Computed values

Compound  Symmetry  Case  Functional  Result  experiment
ZnPtTeO6  P-31c  -  r2SCAN+rVV10  volume 11 Å³ per atom  -
Ag3PS4  Pmn21  -  a fit to the RPA's screening (on r2SCAN's bands)  inverse screening length μ 1.29 Å⁻¹  -
Gd3AlO6  Cmc21  -  r2SCAN meta-GGA  mass per unit volume 7.24 g/cc; energy above the lowest-energy combination of other phases 12 meV/atom; cohesive energy 6.91 eV per atom  -
half-Heusler ThRhSb  -  -  r2SCAN+rVV10  formation energy from the elements -1.2 eV per atom  -
ScFe2Si2  I4/mmm  -  r2SCAN meta-GGA  largest atomic magnetic moment 2.50 Bohr magnetons; magnetisation μ0M 0.79 T; spin polarization ratio at the Fermi energy (absolute value) 7 %; ferromagnetic stabilization energy relative to the lowest competing magnetic order 23 meV per magnetic atom  -
ordered In0.125Ga0.875N  Cm  -  r2SCAN meta-GGA  calculated band-gap energy 1.9 eV  -
Zr5Sn3  P63/mcm  (10-10) surface  DFT (PBEsol)  surface energy γ 1.7 J/m^2  -
InN  -  -  r2SCAN meta-GGA  bulk elastic modulus 140 GPa  bulk modulus 139 GPa (wurtzite, X-ray)
HgAs2O6  P-31m  -  G₀W₀@r2SCAN  G0W0-corrected r2SCAN minimum direct band gap 3.82 eV; G₀W₀/r²SCAN gap difference Eg(direct) − Eg(fundamental) 0.76 eV  -
monoclinic NaSbS2  C2/c  -  derived from r2SCAN and from the RPA on the volume (on PBEsol's orbitals)  RPA-induced shrinkage 3.1 %  -
O3-NaScO2  -  -  r2SCAN+rVV10  modulus of rigidity 82 GPa; elastic modulus (E) 200 GPa  -
SnIrTe  P21/c  -  G₀W₀@HSE06 with spin-orbit coupling  E_inv (G0W0, negative for inverted bands) 1.22 eV; energy margin of the topological classification (G0W0) 1.22 eV  -
chalcopyrite CuBS2  -  -  r2SCAN+rVV10  calculated band-gap energy 1.9 eV  optical gap 3.61 eV (at an unstated temperature, by diffuse reflectance, on a powder)
NaInSe2  R-3m  species: Se  r2SCAN meta-GGA  mean energy to give off all its Se as a solid 1.77 eV per Se atom; relative mass loss Δm/m0 for full Se removal 53.4 %  -
Ba3Mn2O8  R-3m  -  r2SCAN meta-GGA  bulk elastic modulus 79 GPa  -
ilmenite-type MgMnO3  -  -  HSE06 hybrid DFT  calculated band-gap energy 4.2 eV  -
orthorhombic MgGeN2  Pna21  (120) surface  r2SCAN+rVV10  surface energy γ 2.1 J/m^2  -
quaternary Heusler MnCoNiSn  -  (110) surface plane  r2SCAN meta-GGA  vacuum work function 4.5 eV  -
CaRu2As2  I4/mmm  -  r2SCAN+rVV10  bulk elastic modulus 111 GPa  -
La8Ge5Se  I-4  (123) surface plane  r2SCAN meta-GGA  surface energy γ 0.9 J/m^2  -
LaCd3(CN2)2F5  Cm  -  DD-RSH-CAM with spin-orbit coupling  calculated band-gap energy 4.9 eV  -
Cd2PtO4  Pbam  -  r2SCAN meta-GGA  volume 12 Å³ per atom  -
GaTi3N2  P63/mmc  -  r2SCAN meta-GGA  mass per unit volume 5.68 g/cc; energy above the lowest-energy combination of other phases 21 meV/atom; cohesive energy 5.93 eV per atom; DOS(EF) 0.58 per eV per atom  -
MgCoAs2O7  C2  -  r2SCAN+U  mass per unit volume 4.39 g/cc; energy above the lowest-energy combination of other phases 9 meV/atom  -
Mn2V3O8  C2/m  -  HSE06 hybrid DFT  volume 11 Å³ per atom  -
Ca2Au17  R-3m  (12-32) surface plane  r2SCAN meta-GGA  surface energy γ 0.9 J/m^2  -
GaCrF6  R-3  -  r2SCAN+U  volume 12 Å³ per atom  -
Rb6O2Te  Fm-3m  -  r2SCAN meta-GGA  volume 39 Å³ per atom  -
Mn2FeTaO6  Pc  -  r2SCAN meta-GGA  mass per unit volume 6.86 g/cc; cohesive energy 5.88 eV per atom  -
Mg3Al2Se6  R-3m  -  r2SCAN+rVV10  formation energy from the elements -1.3 eV per atom  -
ordered BeSn0.5Ge0.5P2  I-4  -  r2SCAN meta-GGA  mass per unit volume 3.70 g/cc; energy above the lowest-energy combination of other phases 15 meV/atom; cohesive energy 3.84 eV per atom  -
CaV2O4  Fddd  -  r2SCAN+U  bulk elastic modulus 114 GPa  -